Calculated properties

According to AM05, tetragonal InGaTe2 (P4/mmm, #123) (at 1.5 GPa) has a volume of 26.4 Å³/atom.
At the N12 level, Sb2O2Se (I4/mmm) shows a volume of 16.4 Å³/atom.
According to DFT-LDA, In4BiSb3 (P-43m) has a volume of 34.5 Å³/atom.
According to r2SCANh, orthorhombic LiFeF4 (Cmmm, #65) (-0.8% axial strain in the [100] direction) has a volume of 10.6 Å³/atom.
At the MACE-MPA-0 (machine-learned potential) level, Ta2NbNi (P4/mmm) shows a volume of 16.4 Å³/atom.
Experiment gives ZrSi (Cmcm) a volume of 17.49 Å³/atom (diffraction). According to SOGGA, beta-zirconium monosilicide has a volume of 17.1 Å³/atom.
At the SCAN+rVV10 level, rhombohedral ZnHfO3 (R3c, #161) shows a volume of 11.3 Å³/atom.
At the r²SCAN level, monoclinic GeTiO4 (Cc, #9) (remark: doubtful) shows a volume of 20.6 Å³/atom.